Task: estimate the hybrid DFT (HSE06) result for ordered Na0.75Li0.25O (Cm).
Answer: average volume per atom 12.9 Å^3/atom

Q: What does DFT (PBEsol) give for 1T-PdSe2?
A: The average volume per atom is 19.2 Å^3/atom.
Measurements on PdSe2 (Pbca) find a volume of 21.20 Å³/atom (diffraction).

Q: What does SevenNet-l3i5 (machine-learned potential) give for GdF3 (Pnma)?
A: The average volume per atom is 13.1 Å^3/atom.

Task: estimate the EAM (force field) result for D03 CoFe3.
Answer: average volume per atom 11.6 Å^3/atom

Task: estimate the DFT (PBEsol) result for Zn4TeSSe2 (Pm).
Answer: average volume per atom 22.9 Å^3/atom

Task: estimate the r²SCAN+SOC result for WV8 (I4/mmm).
Answer: average volume per atom 13.5 Å^3/atom

Task: estimate the SevenNet-l3i5+D3(BJ) (machine-learned potential) result for cotunnite-type CaH2 (Pnma).
Answer: average volume per atom 11.4 Å^3/atom
Experimentally, it has a volume of 11.98 Å³/atom (diffraction).

Q: What does rigid-ion Morse (force field) give for ordered Mg0.625Zn0.375O (Pm)?
A: The average volume per atom is 11.9 Å^3/atom.

Q: What does hybrid DFT (HSE06) give for Ir4P5N3 (P1)?
A: The average volume per atom is 12.7 Å^3/atom.

Task: estimate the PET-MAD-S 1.6 (machine-learned potential) result for AgPd2V (Cmmm).
Answer: average volume per atom 15.1 Å^3/atom

Task: estimate the DFT (PBEsol) result for ordered Hf2Sb0.75As0.25 (Amm2).
Answer: average volume per atom 20.7 Å^3/atom

Task: estimate the PET-OMat-S (machine-learned potential) result for Sn4NiPd (P4/mmm).
Answer: average volume per atom 22.2 Å^3/atom

Task: estimate the rVV10 result for PdSeS (P3m1).
Answer: average volume per atom 19.5 Å^3/atom

Task: estimate the hybrid DFT (HSE06) result for CdBaOS (P6_3mc).
Answer: average volume per atom 23.9 Å^3/atom

Task: estimate the PET-OMat-S (machine-learned potential) result for Pt2NiRh21 (Immm).
Answer: average volume per atom 14.1 Å^3/atom

Task: estimate the DFT (r2SCAN) result for Ni16AuPd3V4 (P-43m).
Answer: average volume per atom 11.7 Å^3/atom

Task: estimate the OFR2 result for Al4PAsSb2 (Amm2).
Answer: average volume per atom 25.1 Å^3/atom

Q: What does HISS give for Sc2LuMg3N3O3 (C2/m)?
A: The average volume per atom is 10.9 Å^3/atom.

Q: What does DFT (PBEsol) give for Ca4As2BrI (R-3m) (remark: doubtful: it relaxed to a cell whose proportions differ from the given one's by over 8%)?
A: The average volume per atom is 28.6 Å^3/atom.

Q: What does DFT (PBEsol) give for PbCdCs2 (Cmcm)?
A: The average volume per atom is 45.4 Å^3/atom.

Task: estimate the DFT (r2SCAN) result for TaTi2Cr3P3 (Amm2).
Answer: average volume per atom 12.8 Å^3/atom

Q: What does r²SCAN+SOC give for AlB2-type ZrB2 (P6/mmm)?
A: The average volume per atom is 10.3 Å^3/atom.
Experiment gives ZrB2 (P6/mmm) a volume of 10.18 Å³/atom (diffraction).

Q: What does PET-OMat-S (machine-learned potential) give for IrFeV3Ta3 (R3)?
A: The average volume per atom is 15.0 Å^3/atom.

Q: What does DFT (PBEsol) give for PtMg2Sr (Cmcm)?
A: The average volume per atom is 24.2 Å^3/atom.